First-principles data

[r²SCAN] In2GaTe3 [P-3m1]: a = 4.323 Å, unit cell dimension c = 10.64 Å
[PBEsol] Ti₂SnGeO₈ [P1̄, triclinic]: bulk elastic modulus = 218 GPa
[PET-OMAD-S (machine-learned potential)] MgZn₃ [P6₃/mmc, hexagonal]: elastic constant C44 = 29.61 GPa, Poisson's ratio ν_H in the Hill approximation = 0.335, longitudinal sound velocity v_l (polycrystalline) = 4.118 km/s, polycrystalline transverse sound velocity = 2.054 km/s, Debye temperature derived from elastic moduli = 276.1 K
[PET-OMAD-S (machine-learned potential)] PtPdSi2 [Pmn21] (remark: without LO-TO splitting): highest phonon wavenumber at q = 0 (without LO–TO splitting) = 396 cm⁻¹
[HSEsol] BaAg2SnS4 [I222], (010) surface, 7.1 Å film: calculated electronic band gap = 2.69 eV; vs measured: bulk BaAg2SnS4 (orthorhombic, I222): band gap 1.77 eV (single crystal)
[LDA] Ga4TeSe2S [Cm]: ΔH_f = -0.51 eV/atom
[rev-vdW-DF2] FeB-type HfSi [Pnma], (100) surface, 3.4 Å film (remark: doubtful: it includes the strain energy of another functional's geometry): surface energy σ = 2.64 J m⁻²
[PBEsol] MgZnSi₂As₄ [I4̄, tetragonal] (remark: doubtful): CBM effective mass = 0.15 m_e
[optB88-vdW] AlNbAs₂Br₂ [Pm, monoclinic]: CBM effective mass = 0.55 m_e
[PBE+D3(BJ)] Bi₂SbTe₃ [P3m1, trigonal]: a = 4.381 Å, unit cell dimension c = 23.61 Å
[PET-OMAD-S (machine-learned potential)] Al4Ga2Te3Se3, sheet: highest Γ-point phonon frequency of the simulation cell = 425.2 cm⁻¹
[LDA] rock-salt calcium selenide [Fm3̄m, cubic], (110) slab, 6.2 Å thick: VBM depth below vacuum = 4.04 eV
[PBE] Ti₃Pt₃GeSi₂ [P3, trigonal], point defect Zr_Ti, site fraction 1/9: a = 6.523 Å, unit cell dimension c = 3.793 Å, mean distance between the dopant and its 15 nearest neighbours = 3.027 Å, volume change per atom = 1.205 %
[PBEsol] MgZn2Te3 [P3m1], Se substituting for Te (next to 4 Zn), 1 in 12: ΔE_sub = -0.32 eV
[PBE0@PBE] SnGeO4 [P-421m]: calculated electronic band gap = 3.55 eV
[LDA] In₅GaAs₆ [Pm, monoclinic]: mean bond length at the As site for 4-fold coordination = 2.585 Å
[PBEsol] YSc₂InN₄ [C2/m, monoclinic]: ΔH_f = -1.43 eV/atom
[PBE] In₄NP₃ [R3m, rhombohedral], (112̄0) slab, 6.1 Å thick: mean nearest-neighbour (NN) spacing = 2.397 Å, film thickness (nucleus to nucleus) = 4.762 Å, minimum distance between any two atoms = 2.097 Å
[vdW-DF-cx] Sc₄InN₅ [R3̄m, rhombohedral] (remark: doubtful: it includes the strain energy of another functional's geometry): ΔH_f = -1.91 eV/atom
[PBEsol] Cd₄Te₃Se [P4̄3m, cubic]: volume = 32.7 Å3/atom
[PBE] yttrium hafnate [C2/m, monoclinic], point defect V_O (q = 0) (2-fold site), 33-site supercell, all Δμ = 0 relative to the elemental phases (remark: doubtful: it includes the strain energy of another functional's geometry): ΔE_f = 6.39 eV
[PBE+U] Cs2NiO2 [I4/mmm], (110) surface, 6.2 Å film: net spin moment = 0.40 Bohr magnetons per atom
[revTPSS] InAl3AsPSb2 [Pmm2], neutral Al-on-In antisite, 32-atom cell, from the pure elements (remark: doubtful: it includes the strain energy of another functional's geometry): ΔE_f = -0.45 eV
[PBE] TiTaC₂ [R3̄m, rhombohedral], (112̄0) slab, 4.6 Å thick (remark: doubtful: it includes the strain energy of another functional's geometry): surface energy σ = 3.72 J m⁻²
[r²SCAN] CoCuAl2 [P4/mmm], (110) surface, 6.1 Å film (remark: doubtful): WF = 4.75 eV
[HSE06@PBE] Al₄Ta₃NbO₁₆ [Immm, orthorhombic]: calculated electronic band gap = 3.64 eV
[PBEsol] rock-salt barium telluride [Fm3̄m, cubic], (110) slab, 7.4 Å thick: calculated minimum direct energy gap = 0.857 eV
[r²SCAN] bcc iron, (001) slab, 8.5 Å thick: near-Fermi-level density of states (DOS, window half-width ≈ 0.2 eV) = 0.582 states/eV per atom, spin polarization near the Fermi level = -53.67 %, maximum local spin moment = 3.211 μB
[PBEsol] AlB2-type ScB2 [P6/mmm], (11-20) surface, 7.8 Å film: WF = 3.73 eV; vs measured: work function 5 eV (single crystal, (11-20) face, synchrotron X-ray photoemission)
[PBEsol] HfZr₂N₃ [P2₁/m, monoclinic]: a = 4.534 Å, b-axis lattice constant = 4.535 Å, unit cell dimension c = 7.167 Å
[PBEsol] α-germanium monotelluride [R3m, rhombohedral], (112̄0) slab, 6.2 Å thick: calculated minimum direct energy gap = 0.564 eV
[r²SCAN] CoPd, (100) film, parent-cubic {110} orientation, with a thickness of about 8 Å: near-Fermi-level density of states (DOS, window half-width ≈ 0.2 eV) = 0.856 states/eV per atom, spin polarization near the Fermi level = -68.41 %, maximum local spin moment = 2.222 μB